Calculated properties

Formula & Space group & Case & experiment & Functional & Remark & Result \\
\hline
ScGe2GaS5 & #156 & - & - & rVV10 & - & theoretical density 3.749 g/cc; mean NN distance 2.583 Å; lattice parameter along the a axis 3.764 Å; c lattice constant 15.17 Å; S-site bond distance averaged over the first neighbor shell 2.628 Å \\
c-hafnium oxide & - & - & volume 11.15 Å³/atom (diffraction) & PBEsol & - & V/N 10.5 Å³ per atom \\
Li2NiGaF7 & #46 & - & - & PBE+U & - & lattice parameter along the a axis 10.52 Å; lattice parameter b 6.784 Å; c lattice constant 7.457 Å \\
ZrMoS4 & #187 & - & - & PBE+D3(BJ) & - & formation energy -1.17 eV/atom \\
PbMoO5 & #38 & lattice parameters set to SnMoO5 values & - & PBEsol & - & theoretical bandgap energy 0.00 eV \\
Nb2WGe6 & #21 & - & - & RPBE & - & electronic DOS in a window of about ±0.2 eV centered on the Fermi energy 0.353 states/eV per atom \\
hexagonal barium titanate & #194 & under uniaxial strain of +2% in the [0001] direction, other dimensions fixed & unstrained BaTiO3 (tetragonal, P4mm): smallest direct gap 3.13 eV (single crystal, 298 K, from k^2 extrapolation, optical absorption edge) & PBE & - & theoretical minimum direct band gap 1.871 eV \\
Ti2CN & #166 & (0001) plane strained biaxially by +1% & - & RPBE & - & electronic DOS in a window of about ±0.2 eV centered on the Fermi energy 0.327 states/eV per atom; ⟨vF⟩ 5.989 10⁵ m/s \\
rock-salt silver chloride & #225 & (001) plane strained biaxially by +1% & unstrained AgCl (Fm-3m): electron mass 0.3988 m_e (cyclotron resonance) & TASK & - & average electron effective mass 0.30 m₀ \\
SnGeSe2 & - & sheet, +1% uniaxial strain along a shortest lattice vector & - & PBE & doubtful & electron affinity χ 3.66 eV \\
tungsten ditelluride (WTe2) & - & freestanding sheet, uniaxial strain εyy = +2%, y in-plane and ⊥ shortest lattice vector & - & PBE & - & electronic DOS in a window of about ±0.2 eV centered on the Fermi energy 0.201 states/eV per atom \\
LiAuO & #70 & uniaxial strain ∥ [100]: -2.25% & - & PBEsol & - & theoretical bandgap energy 0.72 eV \\
In2GaP3 & #44 & uniaxial strain ∥ [010]: +1.6% & - & PET-OMAD-S (machine-learned potential) & - & wavenumber of the lowest-lying optical phonon at the Brillouin zone centre (negative if imaginary) 65.76 cm^-1 \\
Ge2Ga2Te5 & #164 & - & - & RPBE & doubtful: it includes the strain energy of another functional's geometry & formation energy -0.08 eV/atom \\
TiSiP2I2 & #6 & - & - & r²SCAN+D3(BJ) & - & electronic DOS in a window of about ±0.2 eV centered on the Fermi energy 0.241 states/eV per atom \\
Co3Cu & #187 & - & - & PBE & - & net magnetic moment μ 1.18 μB per atom \\